Calculations on the (010) face of ordered Na₀.₅Li₀.₅AlO₂ [C2/m] (thickness t = 7.1 Å) with HSE06@PBE yield a computed band gap of 4.77 eV.

Calculations on the (11-20) surface of alpha-LiAlO2 [R-3m] (8.5 Å film) with revPBE yield an electron affinity of 2.07 eV.

With HSE06, we obtain for chalcopyrite CuInTe₂ a computed band gap of 1.01 eV. In experiments on CuInTe2 (I-42d), the band gap is 1.06 eV.

Calculations on the (110) face of L21-AlNi₂Ti (thickness t = 8.3 Å) with EAM (force field) yield a surface energy of 1.38 J/m².

Calculations on the Co-Pd compound CoPd [P6̄m2] with PBEsol yield a density of states within about 0.2 eV of the Fermi level of 1.029 states/eV per atom, a mean Fermi velocity of 3.305 10⁵ m/s, a spin polarisation near the Fermi level of -73.70 % and a largest spin moment on one atom of 1.912 μB. In the lab, CoPd (alloy, Fm-3m) shows an ordered moment of 2 μB (for Co, neutron diffuse scattering).

Calculations on the niobium gallium germanide Nb₆GaGe [Pm3̄] with r2SCAN+rVV10 yield a computed band gap of 0.00 eV.

Calculations on ordered Sn₀.₂₅Ge₀.₂₅Si₀.₅O₂ [C2] with r²SCAN yield a hole mass (harmonic mean over directions) of 3.430 m_e, a highest zone-centre vibration of the computed cell of 1101 cm⁻¹ and an energy of mixing from SnSiO4 and GeSiO4 in the C2221 structure of 0.704 meV/atom.

With PBEsol, we obtain for the (112̄0) face of ordered Hg₀.₅Zn₀.₅O [P3m1] (thickness t = 6.7 Å) a computed smallest direct gap of 1.332 eV.

Calculations on Ge₂N₄Sn [Pm] with r²SCAN yield a lattice constant a of 8.194 Å, a lattice constant b of 3.193 Å, a lattice constant c of 8.262 Å, a density of 5.580 g/cm³, a mean distance to the nearest neighbour of 1.875 Å and a β of the conventional cell of 118.2 °.

Calculations on a neutral O vacancy (site 1 of 4) in GeSi3O8 [C2] (24-atom cell, from the pure elements) with SevenNet-l3i5 (machine-learned potential) yield a formation energy of 5.13 eV.

With PBE, we obtain for a neutral Cu-on-Zr antisite in Zr3Cu2Zn [Fd-3m] (24-atom cell, from the pure elements) (remark: doubtful: it includes the strain energy of another functional's geometry) a formation energy of 0.27 eV.

Calculations on a (010) film of titanium silicide TiSi (approx. thickness 12 Å, Ta instead of the outermost Ti) with PBEsol yield a work function of 3.97 eV.

Calculations on the (112̄0) face of As₂CdO₆ [P3̄1m] (thickness t = 9.8 Å) with PBEsol yield an electron affinity of 6.17 eV.

With PBE0@PBE, we obtain for CsSrF3 [Pm-3m] a computed band gap of 9.08 eV.

With PBE, we obtain for the (101) surface of SrFe2As2 [I4/mmm] (3.8 Å film) (remark: doubtful) an electron affinity of 4.19 eV.

With rev-vdW-DF2, we obtain for a sheet of BN [Fmm2] (5L) a cleavage energy of 0.32 J/m².

Calculations on K8Se3S [Pm-3m] with PBE yield a mean electron effective mass of 0.33 electron masses.

With PBE, we obtain for neutral Nᵢ in C15 Pd₂Sr (cell size N_atoms = 24) a largest shift of a host atom of 0.314 Å.

With HSE06, we obtain for the (110) face of aluminum antimonide AlSb [F4̄3m] (thickness t = 13.1 Å) (remark: doubtful: the step to a band edge, which was taken from another method's bands, may not hold here) an electron affinity of 4.01 eV. Experiment gives the (110) surface of AlSb (F-43m) an electron affinity of 3.6 eV (single crystal, (110) face, 300 K).

With r²SCAN, we obtain for Ge_Al in cesium silver aluminum chloride Cs₂AgAlCl₆ [Fm3̄m] (1/4 substitution) (remark: doubtful: the moment doesn't fit the electron count, so bands are partly filled on this k-mesh) a computed widest gap near the Fermi level of 2.390 eV and a computed gap between filled and empty levels of 0.000 eV.

With PBEsol, we obtain for ordered AlP₀.₂₅As₀.₅Sb₀.₂₅ [Pm] a lattice constant a of 6.658 Å, a lattice constant b of 4.050 Å and a lattice constant c of 7.028 Å.

With rev-vdW-DF2, we obtain for a sheet of SnPtSe4 [P2/m] (1 layer) a computed smallest direct gap of 1.182 eV.

Calculations on γ-N₄Sn₃ with r²SCAN yield a lattice constant a of 9.046 Å. Experimentally, N4Sn3 (Fd-3m) has a = 9.033 Å (powder X-ray diffraction).

Calculations on a sheet of In2SeS [Cm] (2 layers) with optB88-vdW yield a computed band gap of 1.18 eV.

With PBEsol, we obtain for the (100) face of Fe-Co compound Fe₄Co [C2/m] (thickness t = 17.1 Å) a surface energy of 3.02 J/m².

Calculations on the (101̄0) face of ordered Sn₀.₅Si₁.₅Ge₃Pb [P31m] (thickness t = 18.7 Å) with PBEsol yield a surface energy of 0.56 J/m².

Calculations on Fe substituting for Hf in HfSnS4 [P-3m1] (1 in 4) with r2SCAN+rVV10 yield a substitution energy of 5.65 eV.

With optB88-vdW, we obtain for a neutral Si vacancy in ZrSiO [P4/nmm] (24-atom cell) a density of states within about 0.4 eV of the Fermi level of 0.304 states/eV per atom.

Calculations on a sheet of MoSSe [Cm] (2 layers) with PBE+D3(BJ) (remark: doubtful) yield an ionization potential of 5.20 eV.

Calculations on CCo₂Se [Pmn2₁] with PW91 (remark: doubtful: it includes the strain energy of another functional's geometry) yield a formation energy of 0.12 eV per atom.

Calculations on neutral Va_Ta in CN₂Ta₆ [P312] (27-atom cell, chemical potentials of the pure elements) with PET-OMAD-S (machine-learned potential) yield a formation energy of 3.33 eV.

With r2SCAN+rVV10, we obtain for CN₄Nb₄W [P3m1] a density of states within about 0.4 eV of the Fermi level of 0.203 states/eV per atom.